DFT results

Formula & Space group & Case & Theory & Remark & Result & expt. \\
\hline
CrS2 (chromium disulfide) & Pa-3 & - & hybrid DFT (HSE06) & - & mean atomic volume 16 Å^3/atom & - \\
Bi2TeO6 & Ccce & on the lattice of Bi2SeO6 & GW (G0W0 from HSE06) & - & calculated minimum direct band gap 3.110 eV & - \\
Zn3MgTeS2Se & Amm2 & - & DFT-PBEsol & - & electron effective mass 0.13 m_e & - \\
Cu3SbTeS3 & R3m & - & DFT (r2SCAN) & - & mean atomic volume 21 Å^3/atom & - \\
AlYO2S & P4mm & on the lattice of BiAlO2S & HISS & - & calculated energy band gap 5.2 eV & - \\
Mg2V2O7 & C2/m & - & DFT (r2SCAN) & doubtful: two programs disagree under PBEsol & static relative permittivity 41 & Mg2V2O7 (P-1): static permittivity = 10.5 (polycrystal, microwave dielectric measurement) \\
AgAuZr2 & Pmm2 & - & DFT-PBEsol & - & mean atomic volume 19 Å^3/atom & - \\
VGe2 (vanadium digermanide) & I4/mmm & - & DFT (r2SCAN) & - & frequency of the lowest Γ-point optical mode (negative values denote imaginary frequencies) 166.4 1/cm & - \\
Cu3Ti5 & P4/mmm & - & r2SCAN+rVV10 & - & density of states N(E) averaged over approximately E_F ± 0.2 eV 0.784 states/eV per atom & - \\
Ag2BaSiSe4 & I-42m & +0.5% biaxial strain in the (001) plane & hybrid DFT (HSE06) & - & mean atomic volume 27 Å^3/atom & - \\
TaRh2B4 & Immm & -1.5% uniaxial strain along [001] & SOGGA11 & - & mean atomic volume 10 Å^3/atom & - \\
ZnPdSr2 & R3m & - & hybrid DFT (HSE06) & - & density of states N(E) averaged over approximately E_F ± 0.2 eV 0.510 states/eV per atom & - \\